Calculated properties

r²SCAN+rVV10 gives RhAu2Bi4 (space group C2/m) a V/N of 24.7 Å3/atom. r²SCAN predicts that Li2SiSeS2 (space group No. 36) has an E_form of -1.14 eV per atom. r²SCAN predicts that the Sc-Pt-Cu compound Sc6PtCu5 (space group No. 65) has a DOS(E_F) of 0.60 per eV per atom. r²SCAN predicts that La2PtAl6Si4 (lanthanum platinum aluminum silicide) (space group No. 166) has a ħω_p (intraband, unscreened) of 3.60 eV, a lowest principal unscreened plasma frequency of 2.01 eV, an energy of the lowest-lying plasmon of 14.84 eV, an opaque-surface solar absorptance α_sol of 50 %, a light transmittance τ_v of a 10 nm layer of 26 % and a width of the hyperbolic region of 0.00 eV. r²SCAN+U+rVV10 predicts that Fe(OH)Cl (space group No. 14) has an effective mass of electrons in the layer plane of 18 m0, a density-of-states mass of conduction electrons of 16 m0, a CB effective density of states at 300 K of 1.6e+21 per cm³, a ΔE to next CB (same spin) of 0.00 eV, a hole effective mass of 41 m0 and a hole mass m_h along the layers of 31 m0. r²SCAN predicts that ThRhSi3 (thorium rhodium silicide) (space group No. 107) has a Th 6d partial density of states at the Fermi level per eV per Th atom of 0.34, a Th 5f partial density of states at the Fermi level per eV per Th atom of 0.27, a Rh 4d partial density of states at the Fermi level per eV per Rh atom of 0.23 and a Si 3p partial density of states at the Fermi level per eV per Si atom of 0.17. r²SCAN+rVV10 predicts that C12H8Cl2N2O2Os (space group No. 7) has an effective mass of holes in the c direction of 4.2 m0 and an effective mass of holes in the b direction of 25 m0. HSE gives Sr8As5H (space group I-4) a theoretical energy gap of 1.99 eV. r²SCAN predicts that the V-Rh-Pt compound V2Rh9Pt (space group No. 123) has an imaginary part of the interband dielectric function at 0.5 eV of 166, an imaginary part of the interband dielectric function at 0.75 eV of 120, an imaginary part of the interband dielectric function at 1 eV of 92, an imaginary part of the interband dielectric function at 1.25 eV of 87, an imaginary part of the interband dielectric function at 1.5 eV of 69 and an imaginary part of the interband dielectric function at 2 eV of 44. r²SCAN+rVV10 shifted to the HSE06 gap gives C7H17NaO10 (space group No. 4) a refractive index at 589 nm in a direction 21° from the a axis of 1.54, an index of refraction for b-polarized light (589 nm) of 1.56 and a 589 nm refractive index for polarization 33° off the c-axis of 1.57. r²SCAN gives the Sr-Zn-Ga compound Sr5Zn2Ga5 (space group No. 12) a distance between the nearest zinc and gallium atoms of 2.57 Å, a shortest Ga–Ga distance of 2.72 Å and a distance between the nearest strontium and zinc atoms of 3.25 Å. r²SCAN predicts that CeTcMnSi2 (cerium technetium manganese silicide) (space group No. 119) has a n(Ce 5d) per atom summed over filled states of 2.5, a barycentre of the filled part of the Ce 5d band referenced to the Fermi energy of -2.51 eV, a n(Ce 4f) per atom summed over filled states of 1.0, a barycentre of the filled part of the Ce 4f band referenced to the Fermi energy of -0.53 eV, a n(Tc 4d) per atom summed over filled states of 6.3 and a barycentre of the filled part of the Tc 4d band referenced to the Fermi energy of -2.10 eV. Experiment gives BiCrO3 (monoclinic distorted perovskite, C2/c) a band gap of 1.4 eV (powder, soft X-ray emission and absorption). r²SCAN+U gives bismuth chromite (space group No. 167) a theoretical energy gap of 1.93 eV. r²SCAN predicts that Hf3Zr3MnSb2 (hafnium zirconium manganese antimonide) (space group No. 189) has an avg. Bader vol. (Hf) of 18.5 Å^3, an avg. Bader vol. (Zr) of 17.6 Å^3, an avg. Bader vol. (Mn) of 22.6 Å^3 and an avg. Bader vol. (Sb) of 30.8 Å^3. r²SCAN gives VCuSb (vanadium copper antimonide) (space group No. 129) a vanadium electric field gradient (V_zz) of 0.29 ×10²¹ V/m², an EFG asymmetry (V) of 0.00, a V quadrupolar coupling magnitude of 0.367 MHz, a highest ν_NQR(V) of 0.079 MHz, a copper electric field gradient (V_zz) of -0.87 ×10²¹ V/m² and an EFG asymmetry (Cu) of 0.00. r²SCAN+U gives Ca2Mn2O5 (calcium manganese oxide) (space group No. 55) an avg. Bader vol. (Ca) of 11.4 Å^3, an avg. Bader vol. (Mn) of 8.7 Å^3 and an avg. Bader vol. (O) of 12.6 Å^3.